DFT results

## hexagonal Cr$_{2}$CGe (space group P6$_{3}$/mmc, #194), in the Ti$_{2}$CGe lattice
GGA-PBE results
density of states N(E) averaged over approximately E$_{F}$ ± 0.2 eV: 0.724 states/eV per atom
degree of spin polarisation around E$_{F}$: 20.20 %
max. atomic spin moment m$_{s}$: 1.261 Bohr magnetons

## orthorhombic TlZnCuSb$_{2}$ (space group Pmmm, #47)
r²SCAN results
remark: doubtful: it includes the strain energy of another functional's geometry
ΔH$_{f}$: 0.18 eV per atom

## trigonal GaIn$_{3}$Te$_{2}$Se$_{2}$ (space group P3m1, #156), (0001) in-plane biaxial strain of +2%
PET-OMAD-S+D3(BJ) (machine-learned potential) results
mean atomic volume: 29.5 Å3/atom

## rhombohedral ZrIn$_{2}$PbO$_{6}$ (space group R32, #155)
HSE06@PBE results
computed direct band gap: 3.430 eV

## tetragonal Nb$_{2}$ScLaO$_{8}$ (space group I$\bar{4}$, #82)
MACE-MPA-0 (machine-learned potential) results
c$_{11}$: 206.6 GPa
c$_{12}$: 126.4 GPa
c$_{13}$: 79.89 GPa
c$_{33}$: 151.9 GPa
c$_{44}$: 19.63 GPa

## θ-Al$_{2}$O$_{3}$ (space group C2/m, #12), (001) in-plane biaxial strain of +3%
PET-OMAD-S+D3(BJ) (machine-learned potential) results
remark: without LO-TO splitting
highest Γ-point phonon frequency: 813 cm^-1
expt.: unstrained Al2O3 (corundum, R-3c): highest zone-centre phonon = 751 cm⁻¹ (ceramic, Raman backscattering)

## cubic Ru$_{2}$CuP$_{2}$I$_{2}$ (space group F$\bar{4}$3m, #216)
MACE-MPA-0 (machine-learned potential) results
remark: without LO-TO splitting
highest Γ-point phonon frequency: 327 cm^-1

## orthorhombic TaTiO$_{4}$ (space group Cmmm, #65)
SCAN results
density of states N(E) averaged over approximately E$_{F}$ ± 0.2 eV: 0.434 states/eV per atom
degree of spin polarisation around E$_{F}$: 71.00 %
max. atomic spin moment m$_{s}$: 0.491 Bohr magnetons

## monoclinic BiSbSeTe$_{2}$ (space group Cm, #8), uniaxial [100] strain of -1.6%
PET-MAD-S 1.6+D3(BJ) (machine-learned potential) results
E(ε) − E(0): 0.646 meV/atom
uniaxial stress (+ tensile, − compressive): -0.400 GPa

## monoclinic CrMo$_{6}$WN$_{8}$ (space group Pm, #6), (001) biaxial strain, ε$_{∥}$ = +2%, ε$_{⊥}$ = 0
PET-OMat-S (machine-learned potential) results
E(ε) − E(0): 17.92 meV/atom
mean in-plane normal stress in the tension-positive convention: 13.84 GPa

## cubic SnCs$_{4}$S$_{4}$ (space group P$\bar{4}$3m, #215), (001) in-plane biaxial strain of +2.4%
GGA-PBEsol results
D$_{calc}$: 3.766 g/cm3
mean nearest-neighbour (NN) spacing: 2.892 angstrom
shortest Cs nearest-neighbour distance: 3.484 angstrom
longest Cs–X distance (X = first-shell neighbor): 3.756 angstrom
perpendicular strain ε$_{⊥}$ along the (001) normal: -1.415 %

## orthorhombic FeCo (space group Amm2, #38), uniaxial [001] strain of -0.5%
GGA-PBE results
longest Fe–X distance (X = first-shell neighbor): 2.477 angstrom
strain averaged over the two transverse directions: 0.144 %

## hexagonal Ba$_{2}$CsPI$_{2}$ (space group P$\bar{6}$m2, #187)
MACE-MPA-0 (machine-learned potential) results
remark: without LO-TO splitting
highest Γ-point phonon frequency: 197 cm^-1

## trigonal InNa$_{2}$Cl$_{3}$ (space group P$\bar{3}$m1, #164)
WC results
ΔH$_{f}$: -1.60 eV per atom

## CdCl$_{2}$, nanosheet, strained +0.8% along both in-plane axes
HSE06 results
EA: 3.64 eV

## orthorhombic VTi$_{2}$MoO$_{8}$ (space group Cmm2, #35)
rSCAN results
net spin moment: 0.25 μ_B/atom

## tetragonal MoWGeSi$_{3}$ (space group P4mm, #99), (001) biaxial strain, ε$_{∥}$ = +2%, ε$_{⊥}$ = 0
r²SCAN results
mean nearest-neighbour (NN) spacing: 2.589 angstrom
shortest Si nearest-neighbour distance: 2.552 angstrom
longest Si–X distance (X = first-shell neighbor): 2.763 angstrom

## monoclinic PtZrS$_{4}$ (space group P2/m, #10), (100) in-plane biaxial strain of -2%
GW (G₀W₀@PBE) results
computed E$_{gap}$: 1.13 eV

## VMnZn6 (space group P4/mmm)
GGA-PBEsol results
remark: doubtful
density of states N(E) averaged over approximately E$_{F}$ ± 0.2 eV: 0.410 states/eV per atom
degree of spin polarisation around E$_{F}$: -5.39 %
max. atomic spin moment m$_{s}$: 2.436 Bohr magnetons

## orthorhombic PTaO$_{4}$ (space group Cmmm, #65)
LDA results
mean atomic volume: 9.3 Å3/atom

## hexagonal AgBPb (space group P6$_{3}$/mmc, #194)
rev-vdW-DF2 results
computed E$_{gap}$: 0.00 eV

## orthorhombic B$_{4}$N$_{3}$As (space group Imm2, #44)
GFN1-xTB (tight binding) results
computed E$_{gap}$: 0.00 eV

## CuI (space group P4/nmm)
r²SCAN+rVV10 results
remark: without LO-TO splitting
highest Γ-point phonon frequency: 148 cm^-1
expt.: CuI (F-43m): highest zone-centre phonon = 133 cm⁻¹ (single crystal, 80 K, Raman)

## tetragonal Ni$_{3}$Pt$_{3}$Sb$_{2}$ (space group P$\bar{4}$m2, #115)
PET-OMat-S (machine-learned potential) results
c$_{44}$: 15.06 GPa